{"compound": "Rb2PbTa2O7", "space_group": "I4/mmm", "method": "r2SCAN meta-GGA", "total magnetic moment per atom [μB/atom]": 0.00}
{"compound": "As4 Ca1 Mg5", "space_group": "P3̄m1, No. 164", "method": "r2SCAN+rVV10", "ΔEf [eV per atom]": -0.95}
{"compound": "Ba2 Co1 O6 Re1", "space_group": "Fm3̄m, No. 225", "method": "r2SCAN+U", "volume [Å^3/atom]": 13.3}
{"compound": "Fe1 Mn1 Rb1 S3", "space_group": "C222₁, No. 20", "method": "r2SCAN+rVV10", "ΔEf [eV per atom]": -1.04}
{"compound": "Cs2 I1 Na1", "space_group": "R3̄m, No. 166", "method": "GGA-PBE", "volume [Å^3/atom]": 71.1}
{"compound": "SrGd2Mg2", "space_group": "I4/mmm", "method": "GGA-PBE", "mass per unit volume [g/cm³]": 4.63, "ΔE vs. competing phases [meV/atom]": 43, "cohesive energy [eV per atom]": 2.43, "density of states at the Fermi level [per eV per atom]": 1.16}
{"compound": "In1 Nb1 Rh2", "space_group": "Fm3̄m, No. 225", "method": "GGA-PBE", "volume [Å^3/atom]": 16.6}
{"compound": "K2MnCrF6", "space_group": "I4/mmm", "method": "HSE06 hybrid DFT", "calculated Eg [eV]": 2.48}
{"compound": "LiMn2Zn2P3", "space_group": "P3m1", "method": "HSE06 hybrid DFT", "calculated Eg [eV]": 0.87}
{"compound": "Na1 P2 Sc1 Se6", "space_group": "P3̄1c, No. 163", "system": "gap: G0W0, wavelength: 365, thickness: 500", "method": "r2SCAN meta-GGA", "calculated EP at the smallest direct gap [eV]": 0.00}
{"compound": "Mo4CrGeB2", "space_group": "I4/mcm", "method": "r2SCAN meta-GGA", "calculated Eg [eV]": 0.00}
{"compound": "Cu1 Nb1 Ti2", "space_group": "P4/mmm, No. 123", "method": "r2SCAN+rVV10", "ΔEf [eV per atom]": -0.01}
{"compound": "Ba2 Cd9 Li8", "space_group": "R3̄m, No. 166", "system": "non-spin-polarized", "method": "r2SCAN meta-GGA", "mass per unit volume [g/cm³]": 5.02, "cohesive energy [eV per atom]": 1.63, "density of states at the Fermi level [per eV per atom]": 0.489}
{"compound": "TlF3", "space_group": "Pm-3m", "method": "r2SCAN meta-GGA", "mass per unit volume [g/cm³]": 5.43, "ΔE vs. competing phases [meV/atom]": 72, "cohesive energy [eV per atom]": 3.11, "lab value": "TlF3 (Pnma): density 8.65 g/cm³ (298 K)"}
{"compound": "Ba1 Fe2 O4", "space_group": "Cmc2₁, No. 36", "method": "r2SCAN+U", "calculated Eg [eV]": 3.58}
{"compound": "F6 Ge1 K1 Li1", "space_group": "P6₃mc, No. 186", "method": "HSEsol", "calculated lowest direct bandgap [eV]": 8.88, "mass per unit volume [g/cm³]": 3.15, "ΔE vs. competing phases [meV/atom]": 37}
{"compound": "Cu1 La1 P2 Zn1", "space_group": "P3m1, No. 156", "method": "r2SCAN+rVV10", "B0 [GPa]": 93}
{"compound": "Ag1 Cu1 K2 Se2", "space_group": "P4̄m2, No. 115", "method": "r2SCAN meta-GGA", "volume [Å^3/atom]": 24.6}
{"compound": "KPtSi2", "space_group": "R-3m", "method": "r2SCAN+rVV10", "total magnetic moment per atom [μB/atom]": 0.00}
{"compound": "NiSeO4·H2O", "space_group": "C2/c", "method": "r2SCAN+U", "mass per unit volume [g/cm³]": 3.91, "ΔE vs. competing phases [meV/atom]": -34, "lab value": "density 3.932 g/cm³ (298 K, X-ray density, X-ray powder diffraction)"}
{"compound": "cubic SrHfO₃", "method": "HSE06 hybrid DFT", "calculated lowest direct bandgap [eV]": 5.65, "mass per unit volume [g/cm³]": 7.46, "ΔE vs. competing phases [meV/atom]": 40, "lab value": "SrHfO3 (Pnma): band gap 6.1 eV (film, spectroscopic ellipsometry); SrHfO3 (perovskite): density 7.74 g/cm³ (from unit-cell volume)"}
{"compound": "V3BC", "space_group": "Cmcm", "method": "r2SCAN meta-GGA", "ΔEf [eV per atom]": -0.59}
{"compound": "K2 Te2 Zn1", "space_group": "I4/mmm, No. 139", "system": "start: HSE06", "method": "derived from G₀W₀@HSE06", "Eg(G0W0) − Eg(HSE06) [eV]": 1.17}
{"compound": "Fr4 Po2 Se1 Sn1", "space_group": "C2/c, No. 15", "method": "HSE06 hybrid DFT", "calculated lowest direct bandgap [eV]": 2.04}
{"compound": "Ba1 Ca1 Co4 O7", "space_group": "P1, No. 1", "method": "r2SCAN+U", "calculated Eg [eV]": 1.30}
{"compound": "Cl4 H5 P1", "space_group": "C2/m, No. 12", "method": "r2SCAN+D4", "mass per unit volume [g/cm³]": 1.62}
{"compound": "half-Heusler ZrPtSn", "method": "r2SCAN+rVV10", "total magnetic moment per atom [μB/atom]": 0.00}
{"compound": "Ag2 Cl6 Pt1", "space_group": "P3̄1m, No. 162", "method": "DFT-LDA", "ΔEf [eV per atom]": -0.63, "lab value": "Ag2 Cl6 Pt1 (Fm-3m): formation enthalpy -527 kJ/mol (single crystal, 298 K)"}
{"compound": "Ac1 P1 Te1", "space_group": "P2₁/m, No. 11", "method": "HSE06 hybrid DFT", "calculated lowest direct bandgap [eV]": 1.09, "mass per unit volume [g/cm³]": 6.92, "ΔE vs. competing phases [meV/atom]": 51}
{"compound": "Be3 Si1 W2", "space_group": "P6₃/mmc, No. 194", "method": "r2SCAN meta-GGA", "total magnetic moment per atom [μB/atom]": 0.00}
{"compound": "O1-CoO₂", "method": "r2SCAN+U", "largest atomic magnetic moment [μB]": 1.04, "μ_0M_s [T]": 0.00, "magnetic energy difference ΔE = E_other − EFM (lowest-energy other order) [meV per magnetic atom]": -18}
{"compound": "Ge1 Mn1 O6 Sr2", "space_group": "Fm3̄m, No. 225", "method": "r2SCAN+U", "total magnetic moment per atom [μB/atom]": 0.00}